| Compound | Symmetry | System | Theory | Remark | Result | lab value |
|---|---|---|---|---|---|---|
| Cd4S3Se | #160 | - | PBE | - | lowest optical phonon at the zone centre (negative if imaginary) 30.01 cm⁻¹ | - |
| MoWN3F3 | #8 | (100)-plane biaxial strain: -2.4% | PET-OMat-S (machine-learned potential) | - | energy relative to the unstrained cell 13.46 meV/atom; mean in-plane stress, positive in tension -6.037 GPa | - |
| In6PAs3Sb2 | Pmm2 | - | PBEsol+D3 | - | formation energy -0.13 eV/atom | - |
| Na2La2Ti3O10 | I4/mmm | +4.5% biaxial strain in the (001) plane | r2SCAN | - | electron effective mass 0.69 m_e | - |
| Tl2IBr | #123 | - | PBEsol | without LO-TO splitting | highest zone-center phonon 66 cm-1 | - |
| Nb | Im-3m | - | GFN1-xTB (tight binding) | - | volume 19.1 Å³/atom | volume = 18.07 Å³/atom (diffraction) |
| RhCuAl2 | P4/mmm | -1% biaxial strain in the (001) plane | PBE | - | density of states within about 0.2 eV of the Fermi level 0.296 states/eV per atom; mean Fermi velocity 7.254 10⁵ m/s; energy relative to the unstrained cell 1.316 meV/atom; mean in-plane stress, positive in tension -1.675 GPa | - |
| BaCaZr2O6 | Pmm2 | - | MACE-MPA-0 (machine-learned potential) | - | volume 15.1 Å³/atom | - |
| Eu2Mn5B4 | Fmmm | - | PBE+U | - | magnetic moment 0.35 μB/atom | - |
| Pb2HfTiO6 | Pmm2 | -0.5% biaxial strain in the (100) plane | PBE | - | calculated band gap 2.37 eV | - |
| Zn2Ca2MgO5 | #160 | - | MACE-MPA-0 (machine-learned potential) | - | shear modulus (Hill average) 19.85 GPa; Young's modulus (Hill average) 55.48 GPa; elastic constant C11 134.5 GPa; elastic constant C12 70.32 GPa; elastic constant C13 57.69 GPa; elastic constant C33 169.8 GPa | - |
| LaSbAl2O6 | #155 | - | PBE | - | electron effective mass 0.31 m_e | - |
| Sc8O8STe3 | P4/mmm | - | MACE-MPA-0 (machine-learned potential) | - | volume 15.8 Å³/atom | - |
| TiSnBa2O6 | #123 | - | PBE | - | calculated smallest direct gap 2.132 eV | - |
| MgNaHBr2 | #47 | - | MACE-MPA-0 (machine-learned potential) | - | volume 21.5 Å³/atom | - |
| Bi2Mg2Ba | #164 | - | PET-OMat-S (machine-learned potential) | - | shear modulus (Hill average) 18.73 GPa; Young's modulus (Hill average) 47.06 GPa; elastic constant C11 58.11 GPa; elastic constant C12 19.94 GPa; elastic constant C13 19.65 GPa; elastic constant C33 54.96 GPa | - |
| CsCl-type LiAu | Pm-3m | - | PW91 | - | volume 15.4 Å³/atom | - |
| TlZr3 | #223 | - | SevenNet-0 (machine-learned potential) | - | lowest optical phonon at the zone centre (negative if imaginary) 31.36 cm⁻¹ | - |
| CdAg7 | #65 | (010) in-plane biaxial strain of +2%, no out-of-plane cell relaxation | PBEsol | - | density of states within about 0.2 eV of the Fermi level 0.272 states/eV per atom; mean in-plane stress, positive in tension 4.339 GPa | - |
| HgFI | #115 | - | HSE06@PBE | - | calculated band gap 1.42 eV | - |
| AlScN2 | #166 | - | revPBE | doubtful: it includes the strain energy of another functional's geometry | formation energy -1.33 eV/atom | - |
| Nb2LaKSe6 | #123 | - | PBE | - | volume 26.3 Å³/atom | - |
| Pt2Ti2GeSi | #160 | (11-20)-plane biaxial strain: -1% | PBEsol | doubtful | electron effective mass 0.53 m_e | - |
| Ga2InPAs2 | #44 | (001)-plane biaxial strain: -2% | LDA | - | electron effective mass 0.04 m_e | - |